Computed values

Ag2 In1 Sn1 (space group Cmmm); DFT (PBE) (remark: doubtful); DOS within ~0.2 eV of E$_{F}$: 0.316 states/eV per atom
half-Heusler TaFeSb (space group F-43m); DFT-LDA; direction-averaged hole mass m$_{h}$ (harmonic mean): 0.949 m_0; shear modulus (VRH average): 100.4 GPa; Hill-averaged Young's modulus: 259.6 GPa; second-order elastic constant C$_{11}$: 384.7 GPa; second-order elastic constant C$_{12}$: 122.0 GPa
WS3 (space group P4/ncc); DFT (PBEsol); bulk modulus K: 30 GPa
Ge1 O8 Si1 Sn2 (space group Pmmm), (100)-plane biaxial strain: -1%; r2SCAN meta-GGA; maximum distance from Si to its first-shell neighbors: 1.905 Å; out-of-plane strain ε$_{⊥}$ for the (100) orientation: 0.732 %
Hf1 N4 Sn1 Zn2 (space group Pc), at 4 GPa; DFT (PBE) (remark: doubtful); direction-averaged hole mass m$_{h}$ (harmonic mean): 0.513 m_0
CaTe (space group P63/mmc); DFT (PBEsol); mean atomic volume: 31.5 Å^3/atom [experiment: CaTe (Fm-3m): volume = 31.93 Å³/atom (diffraction)]
Ba2 F2 Ga1 O4 Sc1 (space group I4/mmm); WC (remark: doubtful); direction-averaged hole mass m$_{h}$ (harmonic mean): 1.082 m_0
As (space group R$\bar{3}$m); DFT (PBEsol); cell parameter a: 3.800 Å; c-axis length: 4.687 Å; mass density: 6.366 g/cc; ⟨d$_{NN}$⟩: 2.694 Å [experiment: As (grey, R-3m): density = 5.73 g/cm³ (293 K)]
Bi1 Sb3 Se3 Te3, nanosheet; HSE06@PBE; ionization potential (IP): 5.39 eV
Hf2 N8 Ti3 Zr3 (space group P2/m), -4.5% biaxial strain in (001), no Poisson relaxation; DFT (PBEsol); ⟨d$_{NN}$⟩: 2.086 Å; shortest N–neighbor distance in the first coordination shell: 2.041 Å; maximum distance from N to its first-shell neighbors: 2.302 Å
YPdZnAl (space group F-43m); MACE-MPA-0 (machine-learned potential); shear modulus (VRH average): 7.59 GPa; Hill-averaged Young's modulus: 22.17 GPa; second-order elastic constant C$_{11}$: 117.9 GPa; second-order elastic constant C$_{12}$: 79.06 GPa; second-order elastic constant C$_{44}$: 3.56 GPa; ν$_{VRH}$: 0.460
θ-CuGa$_{2}$, (001)-plane biaxial strain: +1.5%; DFT-LDA; DOS within ~0.2 eV of E$_{F}$: 0.268 states/eV per atom; mean Fermi speed: 10.71 10⁵ m/s; half-trace of the in-plane stress tensor (compression negative): 1.989 GPa